First-principles data

Formula & Symmetry & System & Functional & Remark & Result & observed \\
\hline
diamond cubic Si & Fd$\bar{3}$m & Ta$_{i}$ center, charge 0, spin 1/2, about C3v symmetry, nucleus: Si with 4 Si at 2.36 Å, 5.93 Å from the atom with the most spin, mean of 3 alike & HSE & sensitive to the k-mesh; the isotropic part lacks core polarization & isotropic HFCC of ²⁹Si -11.7 MHz; ²⁹Si anisotropic HFCC A$_{aniso}$ (A∥ = A$_{iso}$ + 2A_aniso) -0.66 MHz & - \\
reaction Mo(C6H6)(CO)3* → Mo(cyclo[CCHCHCHCHCH])(CO)3* + H* on Mo(110) precovered with 11.4 O per nm² & - & 1.75 nm² of surface per periodic cell & rev-vdW-DF2 & this method missed its lab check on clean surfaces' barriers; the layer rearranges into a higher form than its reference, and a lower one may exist; the layer has a lower arrangement that the search missed & activation energy from the adsorbed reactant 1.84 eV & - \\
gas-phase dissociation AsH2(iPr)⁺ → AsH(iPr) + H⁺ & - & - & ωB97M-V//ωB97X-D3(BJ) & not checked against measurements & reaction energy for dissociation at 0 K 7.89 eV & - \\
inverse perovskite Ba$_3$PbO & - & r2SCAN-optimized geometry & PBEsol + Boltzmann transport with a constant mean free path & the same calculation in r2SCAN missed its lab check; without dispersion, so weakly bound layers or chains may lie too far apart; its Fermi surface is small, so slight doping could change this greatly; it has a gap, or nearly one, in some functional, so may be no metal; the mean Hall coefficient's sign depends on the scattering that is assumed; may not be converged & apparent charge-carrier density from the modulus of the mean Hall constant at 295 K 0.0250 ×10²² cm⁻³; μ$_H$(295 K) per nm of mean free path 4.92 cm²/Vs & - \\
gaseous Mo(NtBu)(NH2)2 & - & name: diamido(tert-butylimido)molybdenum & ωB97M-V//ωB97X-D3(BJ) & a ground state's spin is unsure & electronic energy of the triplet state with respect to the singlet state 0.01 eV & - \\
gaseous VCl3(NMe2) & - & name: trichloro(dimethylamido)vanadium & ωB97X-D3(BJ) & - & Hirshfeld partial charge on vanadium 0.35 e; min. signed Hirshfeld charge on one Cl atom -0.17 e; most positive Hirshfeld charge on a single Cl atom -0.15 e; Hirshfeld (stockholder) charge on the dimethylamido moiety 0.14 e; V Hirshfeld spin population 1.06; min. Hirshfeld spin on one Cl atom 0.02 & - \\
Cu$_2$O(100) with 5.6 bridging OH per 100 Å² (model for the native oxide on copper) & - & reaction Hf(NMe2)4 → Hf(NMe2)3* + NMe2* (Hf(NMe2)4 = tetrakis(dimethylamido)hafnium) at a full inhibitor layer of 3-hexyne (bound by hexyne + H* → C6H11*; 2.8 per nm²), cell footprint 1.43 nm² & HSE06-D3(BJ)//r2SCAN+rVV10 & not checked against measurements; a product has no bond to the surface, and might desorb; a surface atom is drawn up, over an unknown barrier & reaction energy with the products still adsorbed, referenced to the separated reactants 1.23 eV & - \\
WO3 & P21/c & B on W's site & HSE & this charge state isn't settled & shortest B–O separation, defect charge -3 1.37 Å; off-centre displacement of the B atom at charge -3 1.11 Å & - \\
interstitial O at the coincidence interface of Si-terminated CoSi2(111) with N-terminated wurtzite AlN(000-1) & - & solute coverage 1 atom per 1.10 nm², 9:13 coincidence cell, 13.9° rotation, AlN strained 0.7% and 0.7% & r²SCAN & not checked against measurements; an idealized interface, with no sites tried inside the AlN; a lower, rearranged form isn't counted; may not be fully relaxed & minimum segregation energy over all sites, referenced to an interstitial site in bulk CoSi$_2$ (negative = attractive) -2.17 eV & - \\
bare rutile TiO2(110) & - & reaction Ti* + Hacnac(g) → Ti(acnac)* + H* (on O) (acnac = 4-iminopent-2-en-2-olate) at a top Ti atom (originally bonded to 5 O), 1.15 nm² cell & r2SCAN+rVV10 & not checked against measurements; a state may be metastable; sensitive to the slab's thickness & reaction energy of the ligand's uptake -1.88 eV & - \\
NiAl & Pm$\bar{3}$m & randomly distributed Ni_Al substitutional defects, 11.8 defects per 100 lattice sites, i.e. 24% of the Al sublattice & GGA-PBEsol & a cell changed shape, which a film might not allow & root-mean-square displacement of atoms from their ideal lattice positions 0.09 Å; largest principal strain against the perfect crystal at equal volume (in any cell, uncertain by up to 2 points) 7.4 % & - \\
uncovered (0001) face of cobalt & - & surface Co atom (bonded to H and 9 Co; level with the adsorbate-free surface's top heavy atom; one of 2 alike) beside reacted MeSH (split into CH3S (on Co) and H (on Co)), adsorbed at an areal density of 1.19/nm² & r2SCAN+rVV10 & other products may be lower & Co-H bond distance 1.75 Å; min. Co-Co bond distance 2.41 Å; largest bond length d(Co–Co) 2.47 Å & - \\
W2C & P-31m & - & r²SCAN & - & enthalpy of formation 0.0 eV per atom & W2C (phase not stated): formation enthalpy = -26 kJ/mol, or -0.0898 eV/atom (298 K) \\
single tungsten adatom on the (0001) surface of ruthenium with quarter-monolayer chlorine coverage & - & - & RPBE & the same calculation in r2SCAN+rVV10 missed its lab check on metal adatoms; the adatom is metastable, as it's lower once it enters or rearranges the surface; the added element's arrangement is assumed & adatom adsorption energy, E$_{ads}$ = E(slab+atom) − E(slab) − E(atom) -5.151 eV & - \\
the gas-phase reaction BCl3 → BCl2 + Cl & - & - & a collision-limit estimate on ωB97M(2)//PBE0-D3(BJ) & not checked against measurements & log10 k$_∞$ (s⁻¹), upper bound, 200 °C -37.4; log10 k$_∞$ (s⁻¹), upper bound, 300 °C -27.9; log10 k$_∞$ (s⁻¹), upper bound, 400 °C -21.1 & - \\
monoclinic HfO$_2$(010) sandwiched between TiN(001) electrodes with an excess of 7.5 O atoms/nm² & - & N atom (bonded to 6 Ti at 2.07 to 2.25 Å; 4.4 Å into the electrode from the electrode's outer plane) in a stack & r2SCAN ΔSCF & atoms' shifts narrowly missed their lab check; one small model of the interface & binding energy of the nitrogen 1s core level from the Fermi energy, calibrated using one experimental line 397.05 eV; N 1s binding energy shift relative to the average peak position in the electrode interior -0.01 eV & - \\
gaseous i-C3F7 & - & name: heptafluoroisopropyl radical & ωB97M-V//ωB97X-D3(BJ) & - & C 2p contribution to the orbital occupied by the extra electron at the optimized anion geometry 66 %; F 2p contribution to the orbital occupied by the extra electron at the optimized anion geometry 20 %; C 2s contribution to the orbital occupied by the extra electron at the optimized anion geometry 9 %; residual weight of the relaxed anion's extra-electron orbital after projecting out the occupied free-atom shells 4 %; excess-electron orbital RMS radius (optimised anion) 1.4 Å & - \\
amorphous Al$_2$O$_3$ with 7.2×10¹⁴ OH/cm² & - & isopropoxodimethylaluminium adsorbed on a full inhibitor layer of acetylacetone (enol) (bound by Hacac + OH* → C5H7O2* + H2O; 3.6 per nm²), at a gas pressure of 10 Pa, in a 1.11 nm² simulation cell & transition-state theory on HSE06-D3(BJ)//r2SCAN+rVV10 & not checked against measurements; one patch of a glass that a learned potential made; the slab has a lower form; with estimated vibrations & log10 of the equilibrium fractional coverage by the intact molecule at 250 °C, ignoring reactions -2.4 & - \\
a-InGaZnO (In:Ga:Zn = 3:1:2) & - & O atom (of a hydroxyl; neighbours In at 2.15 Å (which has 6 O), In at 2.17 Å (6 O), Zn at 2.25 Å (5 O); H at 0.970 Å; 0.97 Å from the defect) at interstitial H (charge -1; as a hydroxyl; nearest metals In at 2.6 Å, In at 2.6 Å, Ga at 2.7 Å, Zn at 2.8 Å and In at 3.1 Å) & HSE06 on r2SCAN geometries & such values missed their lab check; a learned potential made the glass; it may ionize in a larger cell; metals trap two of the electrons, and in HSE06 such forms are almost never as stable as charge +1 & ¹⁷O quadrupolar coupling constant C_Q -5.34 MHz; electric field gradient asymmetry parameter 0.80 & - \\
a-Si$_3$N$_4$ slab terminated by NH$_2$ (4.3 nm⁻²) and NH (4.3 nm⁻²) & - & tricarbonyl(trimethylenemethane)ruthenium adsorbed on a full inhibitor layer of 1,2,4-triazole (bound by triazole + NH2* → C2H2N3* + NH3; 3.4 per nm²), less one molecule per cell,, cell footprint 1.16 nm² & HSE06-D3(BJ)//r2SCAN+rVV10 & not checked against measurements; one patch of a glass that a learned potential made; the slab has a lower form & energy of molecular adsorption, with negative values meaning bound -0.80 eV & - \\
freestanding HfO$_2$ membrane with (110) faces and 8 cation layers, derived from the monoclinic P21/c polymorph & - & O adatoms bound as peroxide, 1 per 38 Å² on each surface & r2SCAN+rVV10 & not checked against measurements & γ$_{surf}$ (mean of both faces, relative to the crystal and free O2 at 0 K) 1.9 J/m²; E$_{rel}$ w.r.t. monoclinic P21/c bulk and O$_2$(g) at 0 K 568.3 meV per cation; ΔE per O added as peroxide (from bare film + O$_2$, ΔE < 0 favourable) 0.054 eV; abs. face-to-face vacuum-level offset 0.00 eV; ΔIP vs. bare film (bulk VBM reference, mean of both surfaces) 0.43 eV & - \\
the aqueous cleavage of the Si-N bond of Si(OH)3-NH2 (a cluster model of silicon nitride) by water (helped by H3PO4) & - & 3 further explicit waters, etchant at 1 mol/L, associative path & PBE0-D3(BJ)/SMD//B3LYP-D4 & this method missed its lab check; in ωB97M-V/SMD it lies below a neighboring minimum, so is no barrier from that side & ΔG(separated reactants → TS2) at 25 °C (H transfer) -10.4 kJ mol⁻¹ & - \\
gaseous MoCl(NH2) & - & name: amidochloromolybdenum & ωB97M-V//ωB97X-D3(BJ) & - & spin degeneracy of the electronic ground state 5 & - \\
β-ZrF4(-111) & - & reaction Zr* + 4 F* + H(Me2amd)(g) → Zr vacancy + ZrF3(Me2amd)(g) + HF(g) (Me2amd = N,N'-dimethylacetamidinate) at a top Zr atom (originally bonded to 6 F), 1.80 nm² cell & ωB97M-V//r2SCAN+rVV10 & r2SCAN+rVV10 missed its lab check on which materials etch & energy change of the overall reaction per etched atom 3.01 eV & - \\
monoclinic ZrO$_2$ & P2$_1$/c & H$_{i}$-La$_{Zr}$, charge -2, C1 symmetry, local vibrational mode: the 3rd highest of 3 & r²SCAN & - & kinetic energy distribution (KED) fraction for the H atom in the defect 0.85; mode kinetic energy fraction on O at 2.32 Å from the defect's H 0.06; mode kinetic energy fraction on O at 2.26 Å from the defect's H 0.03 & - \\
4H-SiC & - & Mg$_{C}$ center, 4H, C k site, neutral charge state, off-site Mg (interstitial–vacancy-like), defect concentration 1×10²⁰ cm⁻³ & PBEsol (partly with r2SCAN force constants) + T-matrix and Boltzmann transport & the same calculation in r2SCAN missed its lab check; from a small supercell, whose images affect the defect strongly & average mass-only phonon-defect scattering rate at 2 THz 0.016 ns⁻¹; average mass-only phonon-defect scattering rate at 3 THz 0.086 ns⁻¹; average mass-only phonon-defect scattering rate at 4 THz 0.30 ns⁻¹; average mass-only phonon-defect scattering rate at 6 THz 2.2 ns⁻¹; average mass-only phonon-defect scattering rate at 8 THz 11 ns⁻¹; average mass-only phonon-defect scattering rate at 12 THz 7.1 ns⁻¹ & - \\
HgTl & Pm$\bar{3}$m & - & RPBE & - & a-axis lattice constant 4.021 Å & a = 3.715 Å (diffraction) \\
clean (100) surface of MgO & - & reaction Mg(Me2amd)2* + 2 H* (on O) → Mg vacancy holding 2 H + Mg(Me2amd)2(g) (Me2amd = N,N'-dimethylacetamidinate) at a top Mg atom (originally bonded to 5 O), simulation cell with a 1.41 nm² cross-section parallel to the surface & ωB97M-V//r2SCAN+rVV10 & not checked against measurements; a state may be metastable & energy cost of releasing the etch product from the surface into the gas phase 2.94 eV & - \\
Rh & Fm$\bar{3}$m & Al diffusion by exchange with a vacancy, replacing rhodium, with a rhodium-site vacancy as its partner & r²SCAN & - & q$_{Bader}$(Al) at the transition state 2.11 e; magnetic moment of Al at the transition state 0.0 μ_B; relaxation volume ΔV$_{rel}$ at the transition state -2.7 Å3; shortest Al-Rh interatomic distance at the saddle point 2.40 Å & - \\
abstraction reaction MoCl$_4$ + CH$_3$ → MoCl$_3$ + CH$_3$Cl in the gas phase & - & - & ωB97X-D3(BJ) & - & first product's Hirshfeld charge on molybdenum 0.56 e; length of the newly formed C–Cl bond in the second product 1.77 Å; MBO(C–Cl) for the new bond in the second product 0.97; q(C) (Hirshfeld, second product) -0.08 e & - \\
wurtzite GaN & - & Mn$_{Ga}$ center, charge 0, spin 2, about C3v symmetry, nucleus: N with 4 Ga at 1.94 to 1.95 Å, 4.92 Å from the atom with the most spin, mean of 6 alike & r2SCAN on HSE06 geometries & - & ¹⁴N NQCC -0.13 MHz; spin density integrated over the atom's Voronoi cell 0.007 electrons & - \\
gas-phase ion-pair formation e⁻ + LuMe2 → LuMe⁺ + CH3⁻ + e⁻ & - & - & ωB97M-V//ωB97X-D3(BJ) & not checked against measurements & minimum energy thermochemically required for the reaction at 0 K 8.60 eV & - \\